PBE0@PBE predicts that Al$_2$SeS (space group Pmn2$_1$) has a calculated direct gap E$_g$,dir of 3.118 eV.
RPBE predicts that AlGa$_3$P$_2$As$_2$(010) surface (space group Cm) (7.9 Å slab) has a calculated band gap E$_g$ of 1.2 eV.
PBE gives the (100) surface of BaAg2As2 (space group I4/mmm) (6.7 Å film) an E$_{vac}$ − E$_F$ of 3.2 eV.
PBE predicts that MoP (space group P-6m2) has an atomic volume of 15 Å³ per atom. In experiments on it, the volume is 14.35 Å³/atom (diffraction).
PBE predicts that the (11-20) surface of delafossite AgRhO2 (space group R-3m) (6.2 Å film) has a γ$_{surf}$ of 1.2 J m⁻².
Stillinger-Weber (force field) predicts that HgZn$_2$Cd$_9$S$_{12}$ (space group Cm) has a bulk modulus K of 64 GPa.
PBE predicts that KH$_2$N (space group P4$_2$/ncm) (remark: doubtful: it includes the strain energy of another functional's geometry) has a ΔH$_f$ of -0.3 eV/atom. In experiments on KH2N (P21/m), the formation enthalpy is -128.9 kJ/mol (powder, 298.15 K, National Bureau of Standards selected thermochemical value).
r²SCAN+D3(BJ)-ATM predicts that a neutral Sn vacancy (site 3 of 3) in Sn3ZnO4 (space group P-1) (32-atom cell) has a calculated width of the largest electronic gap close to E$_F$ of 1.238 eV and a calculated energy separation between the highest filled and lowest empty states of 0.298 eV.